Simulation summary

| Compound | Symmetry | experiment | Theory | Shear modulus [GPa] | Young's modulus [GPa] |
|---|---|---|---|---|---|
| PaP | Fm3̄m | - | r2SCAN | 67.2 | 173 |
| ScHfCr3As5 | R3m | - | r2SCAN | 70 | 171 |
| PrCd₃ | Fm3̄m | - | r2SCAN | 25 | 66 |
| Fe₂MoO₆ | P4₂/mnm | - | r2SCAN+U | 96 | 250 |
| vanadium(IV) telluride | P3̄m1 | - | r2SCAN+D4 | 18 | 45 |
| Fe₇IrO₁₂ | R3 | - | r2SCAN+U | 83 | 221 |
| Mn2VF6 | P-31m | - | r2SCAN+U | 34 | 90 |
| cubic dipotassium hexachlororhenate | - | - | r2SCAN+rVV10 | 11 | 28 |
| LuYMnAl₃ | P6₃mc | - | r2SCAN | 67 | 158 |
| Sc4Ni2C | Fd-3m | - | PBEsol | 23 | 65 |
| Co₃Ni | Fm3̄m | - | r2SCAN | 64 | 173 |
| Zr₃Mn₂GaN | Fd3̄m | - | r2SCAN | 92 | 222 |
| La₄Co₅Ir | C2/m | - | r2SCAN | 20 | 54 |
| MgHfPt₂Sb₂ | R3m | - | r2SCAN+rVV10 | 55 | 145 |
| Ba₂BeP₂ | Ibam | - | r2SCAN | 23 | 59 |
| rock-salt VC | Fm-3m | shear modulus 157 GPa (298 K), Young's modulus 430 GPa (polycrystal, ultrasonic) | r2SCAN | 229 | 555 |